Q: What does rev-vdW-DF2 give for ZnPbSe2 [P-6m2] (at a pressure of 2 GPa)?
A: The volume is 28.7 A^3/atom.

Task: estimate the DFT-LDA result for GeTi3O8 [R3m] (+3.6% (0001) biaxial strain).
Answer: volume 23.3 A^3/atom

Q: What does DFT-LDA give for Sn3CuO4 [P4mm] (at a pressure of 3 GPa)?
A: The volume is 14.7 A^3/atom.

Q: What does MACE-MPA-0 (machine-learned potential) give for delta-Ni2Al3 [P-3m1]?
A: The volume is 13.9 A^3/atom.

Task: estimate the PET-OMAD-S+D3(BJ) (machine-learned potential) result for Rb5PI2 [P4/mmm] (at a pressure of 0.5 GPa).
Answer: volume 47.7 A^3/atom

Task: estimate the DFT (PBE) result for AlIn2P2As [P3m1].
Answer: volume 25.4 A^3/atom

Q: What does MACE-MPA-0 (machine-learned potential) give for Co4Mn3Al [Im-3m]?
A: The volume is 11.8 A^3/atom.

Q: What does PBE+D3 give for In2CaSi2 [P4mm] (+1% (001) biaxial strain)?
A: The volume is 27.9 A^3/atom.

Task: estimate the rigid-ion Morse (force field) result for ScLiBa2O4 [P4/mmm] (+0.5% (001) biaxial strain).
Answer: volume 18.2 A^3/atom

Q: What does SevenNet-l3i5 (machine-learned potential) give for BAl2N3 [Immm]?
A: The volume is 7.4 A^3/atom.

Q: What does DFT-LDA give for CuAu-ordered Ga2AsSb [P-4m2] (+3% uniaxial strain along [001])?
A: The volume is 25.2 A^3/atom.

Q: What does CHGNet 0.3.0 (machine-learned potential) give for AlBP2 [Pm] (+0.5% uniaxial strain along [001])?
A: The volume is 15.7 A^3/atom.

Experimentally, WSe2 (P63/mmc) at ambient pressure has a volume of 20.15 Å³/atom (diffraction).
Task: estimate the GFN1-xTB (tight binding) result for 2H-tungsten(IV) selenide (at a pressure of 1.5 GPa).
Answer: volume 18.3 A^3/atom

Q: What does PBE+U give for AlMn4SiO8 [P-1]?
A: The volume is 11.9 A^3/atom.

As measured, CaF2 (Fm-3m) has a volume of 13.59 Å³/atom (298 K, diffraction).
Q: What does DFT-LDA give for alpha-calcium difluoride?
A: The volume is 12.7 A^3/atom.

Task: estimate the r2SCAN meta-GGA result for Ta2WMoC4 [Amm2].
Answer: volume 10.9 A^3/atom

Q: What does DFT (PBE) give for Ga3Te4 [Fd-3m]?
A: The volume is 29.6 A^3/atom.

Task: estimate the DFT (PBEsol) result for B6NP2As3 [P3m1].
Answer: volume 11.7 A^3/atom

Q: What does DFT (PBEsol) give for CoRh [P-6m2] (+2.4% (10-10) biaxial strain)?
A: The volume is 12.7 A^3/atom.

Q: What does DFT (PBEsol) give for Ag2AuBr3 [Cmcm]?
A: The volume is 23.7 A^3/atom.

Experimentally, InP (F-43m) has a volume of 25.41 Å³/atom (diffraction).
Q: What does DFT (PBEsol) give for rocksalt indium monophosphide [Fm-3m]?
A: The volume is 20.2 A^3/atom.

Q: What does DFT (PBEsol) give for PbHgSSe [Pmm2]?
A: The volume is 31.7 A^3/atom.

As measured, BiI (C2/m) has a volume of 39.78 Å³/atom (diffraction).
Q: What does revPBE+D3 give for beta-bismuth(I) iodide [C2/m]?
A: The volume is 41.5 A^3/atom.

Q: What does DFT (PBEsol) give for V2ZrTaSi4 [Pmm2]?
A: The volume is 14.8 A^3/atom.